Simulation summary

Ti8C2N5 [P4_12_12] / r2SCAN / theoretical density: 5.11 g/cc / energy above the lowest-energy combination of other phases: 8 meV atom⁻¹ / E_coh: 6.77 eV per atom / DOS at EF: 0.30 per eV per atom
Bi3GdO6 [P-4] / r2SCAN / ΔHf: -1.83 eV per atom
ordered Cd0.8Zn0.2S [P3m1] / r²SCAN+rVV10 / ΔHf: -0.80 eV per atom
CoZr3 [Pnma] / r2SCAN / magnetic moment per atom: 0.00 μ_B/atom
RbSc3Hf2N6 [P63/mmc] / r2SCAN / bulk modulus B: 169 GPa
perovskite ZrBaS3 / r²SCAN+rVV10 / modulus of elasticity in shear: 37 GPa / elastic modulus: 95 GPa [expt.: Young's modulus = 84.2 GPa (single crystal, nanoindentation)]
CuLi2PO4 [Pmn2_1] / HSE06 / magnetic moment per atom: 0.00 μ_B/atom
SnSe2 [Pnma] / r²SCAN+rVV10 / modulus of elasticity in shear: 20 GPa / elastic modulus: 50 GPa
InPd2Mg2(2 0 1) surface [P4/mbm] / r2SCAN / meta-GGA (r2SCAN) adsorption energy for *C: 3.59 eV / energy of adsorption of CH3 (r²SCAN meta-GGA): 0.74 eV / r2SCAN adsorption energy of C relative to that of CH3: 2.84 eV
Zn2SiS4 [I-4] / DD-RSH-CAM with spin-orbit coupling / theoretical energy gap: 4.45 eV
ordered Mg0.625Hg0.375 [P6_3/mcm] / r2SCAN / modulus of elasticity in shear: 24 GPa / elastic modulus: 61 GPa
B2O3 [Pc] / r2SCAN / modulus of elasticity in shear: 10 GPa / elastic modulus: 26 GPa [expt.: B2O3 (amorphous): shear modulus = 6.9 GPa, Young's modulus = 17.4 GPa (293 K)]
ScBiO4(1 0 0) surface [I4_1md] / r²SCAN+rVV10 / semi-local DFT electron affinity (EA): 7.32 eV / semilocal IP: 7.76 eV
Sc5Te4Se4(0 0 1) surface [P-1] / r²SCAN+rVV10 / surface formation energy: 0.29 J/m^2
Bi2Pd5 [C2/m] / r2SCAN / modulus of elasticity in shear: 29 GPa / elastic modulus: 80 GPa
Nb3Zr5N8 [Im-3m] / r2SCAN / ΔHf: -1.63 eV per atom
Pt9Mg7 [P4/mmm], neutral Pt monovacancy / r2SCAN / vacancy-induced change in total magnetic moment: 0.00 Bohr magnetons
V2HfO6 [C2/m] / r²SCAN+U+rVV10 / bulk modulus B: 61 GPa
Y2Zn2S5 [P-4m2] / r2SCAN / magnetic moment per atom: 0.00 μ_B/atom
AgCu2SbTe4 [I-42m] / r²SCAN+rVV10 / atomic volume: 29.0 Å^3/atom
ordered BaGe1.5Si0.5O5 [P2_1], carriers: electrons / HSE06 / smallest HSE06 direct gap between the first and second conduction bands near the band edge (up to 5 eV): 0.65 eV
RuP [P213] / r2SCAN / bulk modulus B: 152 GPa
Zn6Pd2Rh6Te [P-4m2] / r2SCAN / bulk modulus B: 174 GPa
B33 NiTi(1 1 1) surface, spin-restricted / r2SCAN / WF: 4.17 eV